First-principles data

tetragonal cerium ruthenium silicide (CeRu2Si2) (I4/mmm, #139) / B3LYP / formation energy from the elements: -0.99 eV/atom
rhombohedral sodium ytterbium sulfide (NaYbS2) (R-3m, #166) / MS2 / formation energy from the elements: -1.80 eV/atom
orthorhombic CaCl2 (Pnnm) / PBE0 / formation energy from the elements: -2.59 eV/atom [experiment: formation enthalpy -800.8 kJ/mol (298 K)]
orthorhombic LuNi intermetallic (Pnma, #62) / PET-OMat (a learned potential that was trained on PBE), at its own relaxed structure and not DFT's / formation energy from the elements: -0.52 eV/atom [experiment: formation enthalpy -94.59 kJ/mol (powder, high-temperature direct synthesis calorimetry)]
CaZn2N2 (P-3m1) / optB86b-vdW / formation energy from the elements: -0.55 eV/atom
orthorhombic Cu2CdSiS4 (Pmn2_1, #31) / r²SCAN / formation energy from the elements: -0.64 eV/atom
tetragonal gadolinium rhodium silicide (GdRh2Si2) (I4/mmm, #139) / r2SCAN0 / formation energy from the elements: -1.38 eV/atom
CdI2-type magnesium iodide / vdW-DF2 / formation energy from the elements: -1.11 eV/atom [experiment: formation enthalpy -1.24 eV/atom (298 K)]
monoclinic potassium tin sulfide (K2Sn2S5) (C2/c, #15) / B3LYP / formation energy from the elements: -0.84 eV/atom
D022 tantalum trialuminide (I4/mmm, #139) / r²SCAN / formation energy from the elements: -0.37 eV/atom [experiment: formation enthalpy -26.1 kcal/mol (298 K)]
Zr5Sn3 (P63/mcm) / r²SCAN / formation energy from the elements: -0.63 eV/atom [experiment: formation enthalpy -569.6 kJ/mol (direct synthesis calorimetry)]
K2Zn(CN)4 (Fd-3m) / PBE+D3 / formation energy from the elements: -0.12 eV/atom [experiment: formation enthalpy -100 kJ/mol, or -0.09422 eV/atom (298 K)]
spinel mercury indium sulfide / HSEsol / formation energy from the elements: -0.61 eV/atom
orthorhombic SiP (Cmc21) / HSE / formation energy from the elements: -0.19 eV/atom [experiment: formation enthalpy -62 kJ/mol (298 K, relative to white phosphorus)]
AlH3 (R-3c) / HSE / formation energy from the elements: -0.04 eV/atom [experiment: formation enthalpy -9.899 kJ/mol (powder, DSC)]
orthorhombic lithium borohydride (Pnma, #62) / HSE / formation energy from the elements: -0.36 eV/atom [experiment: formation enthalpy -190.8 kJ/mol, or -0.3296 eV/atom (298 K)]